Simulation summary

Within SevenNet-0+D3(BJ) (machine-learned potential), ordered In0.5Ga0.5S (P6_3mc) is found to have an elastic constant C44 of 6.27 GPa and a Poisson's ratio (Hill average) of 0.314.

ordered CdSe0.8Te0.2 (I-4m2) was studied in MACE-MPA-0 (machine-learned potential), where its elastic constant C44 equals 19.47 GPa.

Within MACE-MPA-0 (machine-learned potential), ordered Cd0.5Zn0.5Sn0.25Ge0.75O3 (R3) is found to have an elastic constant C44 of 11.02 GPa, a highest zone-centre vibration of the computed cell of 633.4 cm⁻¹, an energy of mixing from CdZnSn2O6 and CdZnGe2O6 in the R3 structure of 14.73 meV/atom and a Poisson's ratio (Hill average) of 0.332.

Within PBEsol, ordered Ge1.5Sn1.5N4 (P-6) is found to have an elastic constant C44 of 45.14 GPa and a highest zone-centre vibration of the computed cell of 843.0 cm⁻¹.

Within PET-OMAD-S (machine-learned potential), ordered InP0.5Sb0.5 (R3m) is found to have an elastic constant C44 of 17.81 GPa, a Poisson's ratio (Hill average) of 0.317, a Vickers hardness (empirical estimate) of 3.134 GPa, a longitudinal speed of sound in a polycrystal of 3.810 km/s, a transverse speed of sound in a polycrystal of 1.973 km/s and an elastic Debye temperature of 212.2 K.

Within GFN1-xTB (tight binding), Ti5C2N3 (I4/mmm) is found to have an elastic constant C44 of 124.8 GPa.

Zn3Mg4O7 (R-3m) was studied in MACE-MPA-0 (machine-learned potential), where its elastic constant C44 equals 69.41 GPa and its Poisson's ratio (Hill average) equals 0.279.

Within PET-OMAD-S (machine-learned potential), VWHfC3 (P3m1) is found to have an elastic constant C44 of 209.8 GPa.

Within PET-OMat-S (machine-learned potential), EuSrAsI (R3m) is found to have an elastic constant C44 of 16.92 GPa, a Poisson's ratio (Hill average) of 0.232, a longitudinal speed of sound in a polycrystal of 3.082 km/s, a transverse speed of sound in a polycrystal of 1.820 km/s and an elastic Debye temperature of 183.2 K.

ordered Sn0.25Ge0.75S1.5Se0.5 (R-3m) was studied in PET-OMAD-S (machine-learned potential), where its elastic constant C44 equals 27.06 GPa, its highest zone-centre vibration of the computed cell equals 330.7 cm⁻¹, its energy of mixing from Sn2S3Se and Ge2S3Se in the R-3m structure equals 7.575 meV/atom, its Poisson's ratio (Hill average) equals 0.233, its longitudinal speed of sound in a polycrystal equals 4.420 km/s and its transverse speed of sound in a polycrystal equals 2.607 km/s.

Within PET-OMat-S (machine-learned potential), InAuTe2 (R3m) is found to have an elastic constant C44 of 6.63 GPa.

Within PET-OMAD-S (machine-learned potential), W2Ti2C3Si (P-3m1) is found to have an elastic constant C44 of 184.2 GPa and a Poisson's ratio (Hill average) of 0.264.

Within PET-OMat-S (machine-learned potential), V2Co3Si4 (P-3m1) is found to have an elastic constant C44 of 58.16 GPa and a Poisson's ratio (Hill average) of 0.334.

Cu3InO2 (R-3m) was studied in PBE, where its elastic constant C44 equals 4.71 GPa.

Al2NP (P3m1) was studied in SevenNet-0 (machine-learned potential), where its elastic constant C44 equals 40.37 GPa, its Poisson's ratio (Hill average) equals 0.329, its Vickers hardness (empirical estimate) equals 5.257 GPa, its longitudinal speed of sound in a polycrystal equals 7.037 km/s, its transverse speed of sound in a polycrystal equals 3.554 km/s and its elastic Debye temperature equals 482.1 K.

CrTiN2 (P4/mmm) was studied in MACE-MPA-0 (machine-learned potential), where its elastic constant C44 equals 67.50 GPa.

ordered In0.6Ga0.4P0.8As0.2 (R3m) was studied in PET-OMAD-S (machine-learned potential), where its elastic constant C44 equals 28.67 GPa, its Poisson's ratio (Hill average) equals 0.290, its Vickers hardness (empirical estimate) equals 4.905 GPa, its longitudinal speed of sound in a polycrystal equals 4.800 km/s, its transverse speed of sound in a polycrystal equals 2.612 km/s and its elastic Debye temperature equals 301.6 K.

Within SevenNet-0 (machine-learned potential), CdZnO2 (P3m1) is found to have an elastic constant C44 of 20.18 GPa, a Poisson's ratio (Hill average) of 0.390, a longitudinal speed of sound in a polycrystal of 4.852 km/s, a transverse speed of sound in a polycrystal of 2.061 km/s and an elastic Debye temperature of 283.7 K.

ordered BiSbSe0.5Te2.5 (R3m) was studied in PET-OMAD-S+D3(BJ) (machine-learned potential), where its elastic constant C44 equals 38.63 GPa and its Poisson's ratio (Hill average) equals 0.309.

Within SevenNet-0 (machine-learned potential), GaVO3 (R-3) is found to have an elastic constant C44 of 45.60 GPa, a highest zone-centre vibration of the computed cell of 596.0 cm⁻¹, a Poisson's ratio (Hill average) of 0.389, a longitudinal speed of sound in a polycrystal of 6.871 km/s, a transverse speed of sound in a polycrystal of 2.931 km/s and an elastic Debye temperature of 452.0 K.

NiCoVSi3 (R3m) was studied in PET-OMat-S (machine-learned potential), where its elastic constant C44 equals 69.84 GPa.

GaY2N3 (R3) was studied in PET-OMat-S+D3(BJ) (machine-learned potential), where its elastic constant C44 equals 62.96 GPa, its highest zone-centre vibration of the computed cell equals 638.2 cm⁻¹, its Poisson's ratio (Hill average) equals 0.359, its longitudinal speed of sound in a polycrystal equals 5.824 km/s, its transverse speed of sound in a polycrystal equals 2.730 km/s and its elastic Debye temperature equals 367.9 K.

low cristobalite (silicon dioxide) was studied in r2SCAN, where its elastic constant C44 equals 75.33 GPa. In experiments on it, the C44 is 67.2 GPa (Brillouin scattering).

AlIn2PSb2 (P3m1) was studied in PET-MAD-S 1.6 (machine-learned potential), where its elastic constant C44 equals 22.19 GPa, its Poisson's ratio (Hill average) equals 0.303, its Vickers hardness (empirical estimate) equals 3.521 GPa, its longitudinal speed of sound in a polycrystal equals 4.092 km/s, its transverse speed of sound in a polycrystal equals 2.174 km/s and its elastic Debye temperature equals 233.3 K.